Simulation summary

| compound | space group | case | functional | theoretical bandgap energy [eV] | lab value |
|---|---|---|---|---|---|
| L10 PtCo | P4/mmm | under biaxial strain of -2.25% in the (001) plane, other dimensions fixed | HSE | 0.0 | unstrained PtCo (phase not stated): band gap = 0 eV (metallic, no gap) |
| Ruddlesden–Popper Ti<sub>3</sub>Sr<sub>4</sub>O<sub>10</sub> | - | under 6 GPa | r²SCAN | 2.3 | Ti3Sr4O10 (I4/mmm): band gap = 3.39 eV (film, 49.3 nm, in the basal plane, ellipsometry and reflectivity) |
| CdSrS<sub>2</sub>O<sub>8</sub> | R-3 | keeping the SrMgS<sub>2</sub>O<sub>8</sub> lattice | r²SCAN | 5.6 | - |
| RbKCl2F12 | R-3 | +2% biaxial strain in the (11-20) plane, other dimensions held | r²SCAN | 3.5 | - |